## dolomite-type SrB2SnO6, (0001) in-plane biaxial strain of +3%, no out-of-plane cell relaxation
DFT-PBE results
mean distance to the nearest neighbour: 1.596 Å
shortest distance from O to its first shell of neighbours: 1.399 Å
longest distance from O to its first shell of neighbours: 1.399 Å

## CoPdCuIn (F-43m, #216), same cell size and shape as CoNiCuIn
DFT (LDA) results
net moment: 0.00 μB per atom

## antiperovskite Li3OCl
DFT-r2SCAN results
calculated band gap: 5.61 eV

## HfTiSi4 (F222)
optB86b-vdW results
volume: 15.2 Å³ per atom

## InGaP2 (Cm), +1.5% uniaxial strain along [100]
DFT-PBE results
mean electron mass: 0.07 electron masses
experimental value: InGaP2 (alloy, F-43m): electron mass 0.092 m_e (film, optically detected cyclotron resonance)

## ZnSiN2 (R3m, #160)
MACE-MPA-0+D3(BJ) (machine-learned potential) results
shear modulus (Hill average): 89.31 GPa
Young's modulus (Hill average): 229.6 GPa
elastic constant C11: 314.5 GPa
elastic constant C12: 113.7 GPa
elastic constant C13: 87.65 GPa
elastic constant C33: 401.0 GPa

## cinnabar-type CdTe, same cell size and shape as HgTe
PET-MAD-S 1.6 (machine-learned potential) results
remark: doubtful
bulk modulus: 34 GPa
experimental value: unstrained CdTe (cubic ZnS type, F-43m): bulk modulus 42 GPa (mean cation polyhedral modulus, equals crystal's by symmetry)

## SnBiSbS4 (I-4m2, #119)
PET-OMAD-S (machine-learned potential) results
volume: 24.5 Å³ per atom